{"formula": "W4S4Se3Te", "sg": "Pm, monoclinic", "xc": "HSE06@PBE", "calculated bandgap [eV]": 1.4}
{"formula": "Ba3SeTe2", "sg": "P-6m2, hexagonal", "xc": "HSE06@PBE", "calculated bandgap [eV]": 2.5}
{"formula": "Ge3Si11", "sg": "R3m, rhombohedral", "case": "-0.5% uniaxial deformation along [0001]", "xc": "revTPSS", "calculated bandgap [eV]": 0.2}
{"formula": "Mo3Ti", "sg": "Pm-3n", "xc": "r2SCAN meta-GGA", "calculated bandgap [eV]": 0.0}
{"formula": "InBN2", "sg": "R3m, rhombohedral", "case": "external pressure of 1 GPa", "xc": "r²SCAN+rVV10", "calculated bandgap [eV]": 1.1}
{"formula": "hexagonal delafossite YCuO2", "case": "external pressure of 3 GPa", "xc": "HSE06 hybrid DFT", "calculated bandgap [eV]": 4.1, "experiment": "YCuO2 (phase not stated) at ambient pressure: optical gap = 3.5 eV"}
{"formula": "LiBeAs", "sg": "P63/mmc", "xc": "HSE06@PBE", "calculated bandgap [eV]": 2.0}
{"formula": "NaSnP (sodium tin phosphide)", "sg": "P63mc, hexagonal", "xc": "HSE06 hybrid DFT", "calculated bandgap [eV]": 1.1, "experiment": "optical gap = 0.95 eV (from a Tauc plot for an indirect gap, at an unstated temperature, by diffuse reflectance)"}
{"formula": "spinel CdGa2O4", "sg": "Fd-3m", "case": "+1% biaxial strain in the (001) plane", "xc": "DFT (PBEsol)", "calculated bandgap [eV]": 1.7, "experiment": "unstrained CdGa2O4 (Fd-3m): band gap = 3.5 eV (powder, diffuse reflectance)"}
{"formula": "Ta3VW2N6 (tantalum vanadium tungsten nitride)", "sg": "Pmm2, orthorhombic", "case": "-1.5% (001) biaxial strain", "xc": "r2SCAN meta-GGA", "calculated bandgap [eV]": 0.0}
{"formula": "Ti3Pt3Ge2Si", "sg": "P3m1", "case": "-0.5% biaxial strain in the (0001) plane", "xc": "DFT (PBEsol)", "calculated bandgap [eV]": 0.9}
{"formula": "TaGe (tantalum germanide)", "sg": "Cmmm, orthorhombic", "xc": "DFT (PBEsol)", "calculated bandgap [eV]": 0.0}
{"formula": "ScInGa2O6 (scandium indium gallium oxide)", "sg": "P-3m1, trigonal", "case": "-2% (0001) biaxial strain", "xc": "HSE06 hybrid DFT", "calculated bandgap [eV]": 4.1}
{"formula": "Ba4InNbO8 (barium indium niobium oxide)", "sg": "C2/m, monoclinic", "case": "+3% (100) biaxial strain", "xc": "SCAN", "calculated bandgap [eV]": 2.8}
{"formula": "GeS2", "sg": "Ibam, orthorhombic", "case": "+1.2% (001) biaxial strain", "xc": "rVV10", "calculated bandgap [eV]": 1.5, "experiment": "unstrained GeS2 (amorphous): optical gap = 3.07 eV (298 K, Tauc gap)"}
{"formula": "RbBr (rubidium bromide)", "sg": "F-43m, cubic", "xc": "revPBE+D3(BJ)", "calculated bandgap [eV]": 4.3, "experiment": "RbBr (rocksalt, Fm-3m): band gap = 7.4 eV"}
{"formula": "BaSrZr2O6", "sg": "Amm2", "xc": "LAK", "calculated bandgap [eV]": 3.9}
{"formula": "InGaAl2O6 (indium gallium aluminum oxide)", "sg": "Cm, monoclinic", "xc": "HSE06@PBE", "calculated bandgap [eV]": 3.9}
{"formula": "cubic SrHfO3", "sg": "Pm-3m, cubic", "xc": "HSE06@PBE", "calculated bandgap [eV]": 5.6, "experiment": "band gap = 6.1 eV (cubic perovskite)"}
{"formula": "In2SeS", "case": "sheet", "xc": "HSE06 hybrid DFT", "calculated bandgap [eV]": 2.4}
{"formula": "tetradymite-type Sb2SeTe2", "case": "under +1.5% shear between [11-20] and [0001]", "xc": "HSE06 hybrid DFT", "remark": "doubtful: the step to a band edge, which was taken from another method's bands, may not hold here", "calculated bandgap [eV]": 0.0, "experiment": "unstrained Sb2SeTe2 (R-3m): band gap = 0.34 eV (296 K, optical transmission)"}
{"formula": "Al2SeS", "case": "sheet, +3% biaxial strain in its plane", "xc": "revPBE", "calculated bandgap [eV]": 1.9}
{"formula": "SbVCl4I4", "sg": "Pmmm, orthorhombic", "xc": "DFT-LDA", "calculated bandgap [eV]": 0.0}
{"formula": "Ca2OsH6", "sg": "Fm-3m", "case": "+2% biaxial strain in the (110) plane", "xc": "HSE06 hybrid DFT", "calculated bandgap [eV]": 4.0}
{"formula": "Al3PAsSb", "sg": "P3m1, trigonal", "case": "under +0.75% shear between [0001] and [11-20]", "xc": "GW (G0W0 from PBE)", "calculated bandgap [eV]": 1.0}
{"formula": "In2AlP3", "sg": "P3m1", "case": "-1.6% uniaxial strain along [0001]", "xc": "HSE06 hybrid DFT", "calculated bandgap [eV]": 2.0}
{"formula": "BaCa2S3 (barium calcium sulfide)", "sg": "P-3m1, trigonal", "xc": "PBE0@PBE", "calculated bandgap [eV]": 3.7}
{"formula": "Ge2Si", "sg": "P3m1, trigonal", "case": "-2% uniaxial deformation along [11-20]", "xc": "DFT (PBEsol)", "calculated bandgap [eV]": 0.0}
{"formula": "SnMoS4 (tin molybdenum sulfide)", "sg": "P-6m2, hexagonal", "case": "-1.2% (0001) biaxial strain", "xc": "GW (G0W0 from LDA)", "remark": "doubtful: the step to a band edge, which was taken from another method's bands, may not hold here", "calculated bandgap [eV]": 0.6}
{"formula": "HfGeO4", "sg": "I41/a, tetragonal", "case": "+2.25% uniaxial deformation along [110], cell otherwise fixed", "xc": "HSE06@PBE", "calculated bandgap [eV]": 5.7}
{"formula": "ferroselite (FeSe2)", "xc": "DFT (PBE)", "calculated bandgap [eV]": 0.4, "experiment": "band gap = 0.9 eV"}
{"formula": "In3Ga2AlAs6 (indium gallium aluminum arsenide)", "sg": "P3m1, trigonal", "xc": "DFT (PBE)", "calculated bandgap [eV]": 0.0}